{"compound": "Ni₂BiSbO₈", "space_group": "Imm2", "method": "GGA-PBEsol", "cell volume per atom [Å^3/atom]": 11}
{"compound": "WPtAu", "space_group": "P4/nmm", "method": "EAM (force field)", "remark": "doubtful: it relaxed to a cell whose proportions differ from the given one's by over 8%", "cell volume per atom [Å^3/atom]": 16}
{"compound": "V₆CrOs₃Ru₂", "space_group": "Immm", "method": "r²SCAN", "cell volume per atom [Å^3/atom]": 13}
{"compound": "Ti₂V₃Cu", "space_group": "R3̄m", "method": "GGA-PBEsol", "cell volume per atom [Å^3/atom]": 14}
{"compound": "Zn2PbGeAs4", "space_group": "C2", "method": "PET-MAD-S 1.6+D3(BJ) (machine-learned potential)", "cell volume per atom [Å^3/atom]": 24}
{"compound": "RbBeF₃", "space_group": "P2₁2₁2₁", "method": "SevenNet-0 (machine-learned potential)", "cell volume per atom [Å^3/atom]": 17}
{"compound": "Y2SnS", "space_group": "I41/amd", "method": "vdW-DF2", "cell volume per atom [Å^3/atom]": 28}
{"compound": "CaSr3Pd", "space_group": "Fmm2", "method": "HSE", "cell volume per atom [Å^3/atom]": 45}
{"compound": "InS", "space_group": "R3̄m", "experimental value": "InS (Pnnm): volume 23.29 Å³/atom (diffraction)", "method": "HSE06+D3", "cell volume per atom [Å^3/atom]": 27}
{"compound": "Pd₆Ge₂Sb", "space_group": "P6̄2m", "method": "PET-OMat-S (machine-learned potential)", "cell volume per atom [Å^3/atom]": 16}
{"compound": "VW₃Cr₄", "space_group": "P4/mmm", "method": "SevenNet-l3i5 (machine-learned potential)", "cell volume per atom [Å^3/atom]": 13}
{"compound": "Ba₆Au₃As₂P", "space_group": "Immm", "method": "PET-OMat-S+D3(BJ) (machine-learned potential)", "cell volume per atom [Å^3/atom]": 31}
{"compound": "Ti₈ZnSb₂", "space_group": "C2/m", "method": "GGA-PBEsol", "cell volume per atom [Å^3/atom]": 17}
{"compound": "CdHg₂SeTe₂", "space_group": "Cmc2₁", "method": "r²SCAN", "cell volume per atom [Å^3/atom]": 33}
{"compound": "ordered Zr₀.₆Ti₀.₄N", "space_group": "I4/mmm", "method": "GGA-PBEsol", "cell volume per atom [Å^3/atom]": 11}
{"compound": "Ca₂MgAsSb", "space_group": "Cmc2₁", "method": "r²SCAN", "cell volume per atom [Å^3/atom]": 28}
{"compound": "CuGeO3", "space_group": "C2/m", "experimental value": "CuGeO3 (Pmma): volume 11.98 Å³/atom (diffraction)", "method": "rVV10", "remark": "not the ground state", "cell volume per atom [Å^3/atom]": 12}
{"compound": "BaPd₄B", "space_group": "Pnma", "method": "SevenNet-0 (machine-learned potential)", "cell volume per atom [Å^3/atom]": 18}
{"compound": "NiO₂", "space_group": "P6₃mc", "method": "r2SCAN+D3(BJ)", "cell volume per atom [Å^3/atom]": 10}
{"compound": "Ca₆PdBi₂", "space_group": "P6̄2m", "method": "r²SCAN", "cell volume per atom [Å^3/atom]": 31}
{"compound": "SrInP", "space_group": "P4/nmm", "method": "GGA-PBEsol", "cell volume per atom [Å^3/atom]": 28}
{"compound": "GeScBiTe₄", "space_group": "I4̄m2", "method": "PET-OMat-S (machine-learned potential)", "cell volume per atom [Å^3/atom]": 32}
{"compound": "rhombohedral BaBiO3", "space_group": "R-3", "experimental value": "volume 16.58 Å³/atom (diffraction)", "method": "SevenNet-0 (machine-learned potential)", "cell volume per atom [Å^3/atom]": 17}
{"compound": "Mg₂Sc₂MnS₆", "space_group": "C2/m", "method": "GGA-PBEsol", "cell volume per atom [Å^3/atom]": 19}
{"compound": "GeBi₂Te₄", "space_group": "I4̄m2", "experimental value": "GeBi2Te4 (R-3m): volume 29.61 Å³/atom (diffraction)", "method": "r²SCAN", "cell volume per atom [Å^3/atom]": 34}
{"compound": "Ge₃Sn₂Pb₃", "space_group": "Fmm2", "method": "SevenNet-l3i5 (machine-learned potential)", "cell volume per atom [Å^3/atom]": 34}
{"compound": "KCaClBr₂", "space_group": "Cmcm", "method": "HSE", "cell volume per atom [Å^3/atom]": 31}
{"compound": "ordered Zn₀.₄Cd₀.₂Hg₀.₄Se₀.₄Te₀.₆", "space_group": "Cm", "method": "GGA-PBEsol", "cell volume per atom [Å^3/atom]": 29}
{"compound": "Mg₄SnTeSe₄", "space_group": "Cm", "method": "GGA-PBEsol", "cell volume per atom [Å^3/atom]": 29}
{"compound": "ordered Sn₀.₁₂₅Ge₀.₇₅Si₀.₁₂₅", "space_group": "I4̄", "method": "GFN1-xTB (tight binding)", "cell volume per atom [Å^3/atom]": 25}
{"compound": "K2NaLiAg4I8", "space_group": "P222", "method": "r2SCAN+rVV10", "cell volume per atom [Å^3/atom]": 35}
{"compound": "HgP₂", "space_group": "Cm", "method": "PET-OMat-S (machine-learned potential)", "cell volume per atom [Å^3/atom]": 25}